Simulation summary

non-SCC DFTB+LJ (tight binding) gives BN (P-6m2) (remark: doubtful: it includes the strain energy of another functional's geometry) a total energy with respect to the P63/mmc structure of 3434 meV per atom.
MACE-MPA-0 (machine-learned potential) predicts that YZn2 (Fd-3m) (on the lattice of HfZn2) has a modulus of rigidity (Hill average) of 60.46 GPa, an aggregate Young's modulus Y (VRH) of 161.1 GPa, a C11 of 240.3 GPa, a C12 of 120.7 GPa, a C44 of 60.90 GPa and a Poisson's ratio (Voigt–Reuss–Hill average) of 0.333.
DFT-r2SCAN gives ordered Mg<sub>0.375</sub>Zn<sub>0.625</sub>Te (#6) a formation energy from the elements of -0.73 eV per atom.
DFT-PBE gives fluorite-type cobalt disilicide (#225) (under biaxial strain of +0.75% in the (001) plane) a mean atomic volume of 12.9 Å³ per atom. Experiment gives unstrained CoSi2 (Fm-3m) a volume of 12.87 Å³/atom (diffraction).